Within r2SCAN+rVV10, the (011̄) facet of InSiS₃ [P1] is found to have an E_surf of 0.56 J/m2.
Within r2SCAN, the (130) facet of SrMg₅Al₂ [Immm] is found to have an E_surf of 0.80 J/m2.
Within rev-vdW-DF2, LiZr₃Te₆ [P3̄1m] is found to have a V/N of 28.1 Å³/atom.
Within r2SCAN+rVV10, Al₂GeS [I4̄2d] is found to have a ΔE_f of -0.50 eV per atom.
Sr3Al3Ge2SbO14 [P321] was studied in DD-r2SCANH with spin-orbit coupling, where its calculated energy gap equals 7.30 eV.
Within phonons at Γ and the response to a field (r2SCAN+U), RbCuO₂ [Cmcm] is found to have an ε_s (AMSET input) of 6.2 and an effective PO phonon energy ħω_PO of 25 meV.
MgOsF₆ [R3̄] was studied in HSE06, where its calculated energy gap equals 2.21 eV.
AlGeTe [R3̄m] was studied in r2SCAN+D4, where its ΔE_f equals -0.33 eV per atom.
Within r2SCAN, the (102) facet of SmCuSb₂ [P4/nmm] is found to have an E_surf of 0.75 J/m2.
Within r2SCANh, of the electrons alone, at long wavelengths, Sr₂Ti₃O₈ [Cmmm] is found to have a birefringence of 0.189 and a refr. index of 2.339.
Within r2SCAN+rVV10, orthorhombic LaGaO₃ [Pnma] is found to have a V/N of 11.7 Å³/atom. Experiment gives it a volume of 11.74 Å³/atom (diffraction).
Zn₂GeS₄ [I4̄] (wavelength: 580, thickness: 500, diameter: 5, bias: 0, gap: HSE06, bands: semilocal) was studied in a photodiode's simulation (drift-diffusion, with HSE06's gap and AMSET on r2SCAN's bands), where its QE at 580 nm equals 0.00 % and its product of 3 dB bandwidth and QE equals 0.00 GHz.